Simulation summary

Compound  Symmetry  Case  Method  Remark  Top optical phonon [cm-1]  observed
Mg3Sb2  P-3m1  +1.6% uniaxial strain along [0001]  PET-OMat-S (machine-learned potential)  without LO-TO splitting  236  -
AgCu2La2  P4/mbm  -  MACE-MPA-0 (machine-learned potential)  without LO-TO splitting  160  -
S4SbSnY  I-4m2  -  PET-MAD-S 1.6 (machine-learned potential)  without LO-TO splitting  263  -
Ga2TeSe  R3m  -0.5% biaxial strain in the (0001) plane  MACE-MPA-0+D3(BJ) (machine-learned potential)  without LO-TO splitting  266  -
β-AuCd  -  (001) in-plane biaxial strain of +2.4%  revPBE  without LO-TO splitting  119  -
ordered Ge0.5Si0.5O2  Cmmm  (001) plane strained biaxially by +1.6%, remaining dimensions unchanged  rigid-ion Morse (force field)  without LO-TO splitting  964  -
Al2CO  P-6m2  at p = 9 GPa  PBEsol  without LO-TO splitting  795  -
GePbPt2  Pmn2_1  -  PET-OMat-S (machine-learned potential)  without LO-TO splitting  217  -
zinc-blende CdS  F-43m  +3% biaxial strain in the (001) plane  r²SCAN+D4  without LO-TO splitting  232  CdS (F-43m): highest zone-centre phonon = 246 cm⁻¹ (film, 4.1 nm, 100 K, in situ resonant Raman)
PbSSeZn  P4/mmm  -  PBEsol  without LO-TO splitting  227  -
MgS  P3m1  (0001) in-plane biaxial strain of +2%  r2SCAN  without LO-TO splitting  414  unstrained MgS (Fm-3m): highest zone-centre phonon = 240 cm⁻¹ (infrared spectroscopy)
Cl2Mg  P4_2/mnm  -  PBE  without LO-TO splitting  308  -
AlGaLaSb3  P3m1  -  PET-MAD-S 1.6 (machine-learned potential)  without LO-TO splitting  303  -
InN3P2  Cm  -  PBE  without LO-TO splitting  955  -
L12 Ni3Fe  Pm-3m  -  PET-OMat-S (machine-learned potential)  without LO-TO splitting  278  -
CsRb3F2Br2  I4/mmm  -  PBE  without LO-TO splitting  128  -
AlC2Nb4Ru  P-3m1  -  PET-OMAD-S (machine-learned potential)  without LO-TO splitting  664  -
AlGaS3  R-3  -  SevenNet-l3i5 (machine-learned potential)  without LO-TO splitting  377  -
β-Ge2Mo  -  -  PBE  without LO-TO splitting  257  -
GeSSe  P3m1  -  LDA  without LO-TO splitting  352  -
InAlAsSb  Pmm2  +1.2% biaxial strain in the (001) plane  PET-MAD-S 1.6 (machine-learned potential)  without LO-TO splitting  321  -
B2 MgSc  Pm-3m  -  PBEsol  without LO-TO splitting  265  -
rock salt HfN  Fm-3m  -  CHGNet 0.3.0 (machine-learned potential)  without LO-TO splitting  220  -
AlN3Sc2  P-3m1  +2% strain applied along the [1-100] axis  MACE-MPA-0 (machine-learned potential)  without LO-TO splitting  676  -